DFT results

We ran MACE-MPA-0 (machine-learned potential) on AsBaCaO6Y (#216) and found that its volume is 13.6 Å³/atom.
In the lab, unstrained Si3N4 (P63/m) shows a volume of 10.42 Å³/atom (diffraction). When willemite-II trisilicon tetranitride (#220) (+1% biaxial strain in the (001) plane) is calculated with PET-OMAD-S+D3(BJ) (machine-learned potential), the volume is 9.6 Å³/atom.
We ran GGA-PBE on cubic double perovskite Ba2BiO6Ta and found that its volume is 16.5 Å³/atom.
In the lab, Pt2Si (I4/mmm) shows a volume of 15.49 Å³/atom (diffraction). When tetragonal diplatinum silicide is calculated with vdW-DF, the volume is 16.6 Å³/atom.
When Mg2GaVP4 (I-4) (+2% biaxial strain in the (100) plane) is calculated with GGA-PBEsol, the volume is 22.0 Å³/atom.
We ran GGA-PBEsol on Ge2SiN4 (P21/m) (-1% uniaxial strain along [100]) and found that its volume is 11.8 Å³/atom.
When aurous oxide (Au2O) (#224) is calculated with DFT-LDA, the volume is 17.1 Å³/atom.
When C4Ta3V (#11) (-2% biaxial strain in the (001) plane) is calculated with GGA-PBEsol, the volume is 10.2 Å³/atom.
Experiment gives unstrained RuAs2 (Pnnm) a volume of 16.61 Å³/atom (diffraction). When löllingite-type ruthenium diarsenide (+1.5% uniaxial strain along [010]) is calculated with WC, the volume is 17.1 Å³/atom.
When In2GaAlAs4 (Pmm2) is calculated with CHGNet 0.3.0 (machine-learned potential), the volume is 26.5 Å³/atom.
When Ba2O6SnTi (#123) (-1% uniaxial strain along [001]) is calculated with r²SCAN, the volume is 13.4 Å³/atom.
We ran DFT-LDA on AsGaInSb (#160) and found that its volume is 27.8 Å³/atom.
When Ag2ZnO4 (I41/a) is calculated with MACE-MPA-0 (machine-learned potential), the volume is 12.1 Å³/atom.
Experimentally, Ni (Fm-3m) has a volume of 10.94 Å³/atom (293 K, diffraction). When Ni (Fm-3m) is calculated with r²SCAN, the volume is 10.6 Å³/atom.
Experimentally, Sn (I4/mmm) has a volume of 29.51 Å³/atom (diffraction). When bct elemental tin (#139) is calculated with DFT-LDA, the volume is 25.6 Å³/atom.
We ran PBEsol+D3 on In2SSe (#186) and found that its volume is 26.9 Å³/atom.
We ran GGA-PBEsol on HgP4Pb3V (#215) and found that its volume is 26.7 Å³/atom.
We ran PBEsol+D3 on In4SSeTe2 (#156) and found that its volume is 31.3 Å³/atom.
When NbSiC2 (P3m1) is calculated with LAK, the volume is 12.4 Å³/atom.
In experiments on Be (P63/mmc), the volume is 8.11 Å³/atom (diffraction). We ran r²SCAN on beryllium (Be) (#194) and found that its volume is 7.9 Å³/atom.
When STeW (#187) is calculated with PBE+D3(BJ), the volume is 20.4 Å³/atom.
We ran GGA-PBE on Ni3PtSi4 (#6) and found that its volume is 13.0 Å³/atom.
We ran PBE+D3(BJ) on AlB3N3P (#156) and found that its volume is 8.2 Å³/atom.
Measurements on ZnS (P63mc) find a volume of 19.81 Å³/atom (4-layer polytype, diffraction). When 4H-zinc(II) sulfide is calculated with r²SCAN, the volume is 19.6 Å³/atom.
We ran GGA-PBEsol on S5TaV (#107) (at 4 GPa) and found that its volume is 28.7 Å³/atom.
In the lab, CsF (Fm-3m) shows a volume of 27.11 Å³/atom (diffraction). We ran LAK on rock-salt caesium fluoride and found that its volume is 27.1 Å³/atom.
In experiments on As2NaSn2 (R-3m), the volume is 25.55 Å³/atom (diffraction). We ran GGA-PBEsol on As2NaSn2 (#166) and found that its volume is 25.5 Å³/atom.
We ran DFT-LDA on NbReS8SnW (#25) and found that its volume is 18.4 Å³/atom.
We ran GGA-PBEsol on C5GePb5Sn (#8) and found that its volume is 19.8 Å³/atom.
We ran GGA-PBEsol on Ni3Al4 (C2/m) and found that its volume is 14.0 Å³/atom.
When FMnO4Se (#62) is calculated with PBE+U, the volume is 13.9 Å³/atom.
When Cd5Hg3S7Se (#160) is calculated with GGA-PBE, the volume is 26.9 Å³/atom.